Simulation summary

We ran EAM (force field) on Mo₂Pt₃Pd in Pmm2, #25 (+2% (001) biaxial strain, out-of-plane dimension fixed) and found that its strain energy per atom is 14.71 meV/atom and its mean in-plane stress σ_∥ (positive = tensile) is 7.013 GPa.

In the lab, unstrained LuAu (Pm-3m) shows a volume of 21.35 Å³/atom (diffraction). We ran WC on B2 LuAu in Pm-3m, #221 (+2% (001) biaxial strain) and found that its atomic volume is 21.4 Å³/atom.

We ran GGA-PBE on a sheet of TiSnSe4 and found that its mean density of states in a window of roughly ±0.2 eV centred on E_F is 0.199 states/eV per atom.

When SiGe in Cm, #8 (+1.6% (001) biaxial strain) is calculated with CHGNet 0.3.0 (machine-learned potential), the atomic volume is 22.3 Å³/atom.

Experiment gives ScN (Fm-3m) a volume of 11.39 Å³/atom (diffraction). When ScN (scandium nitride) in P-6m2, #187 is calculated with SevenNet-l3i5 (machine-learned potential), the atomic volume is 11.8 Å³/atom.

We ran GGA-PBEsol on NaHgBr₂ in R-3m, #166 and found that its atomic volume is 27.7 Å³/atom.

When HfFe₅Sn₂Ge₂ in Cm, #8 is calculated with GGA-PBE, the shortest Ge–neighbor distance in the first coordination shell is 2.512 angstrom and the maximum first-shell bond length around germanium is 3.078 angstrom.

Measurements on CsBr (Pm-3m) at ambient pressure find a static permittivity of 6.67. When NaCl-type cesium bromide (at 3 GPa) is calculated with GGA-PBEsol, the low-frequency dielectric constant is 4.7.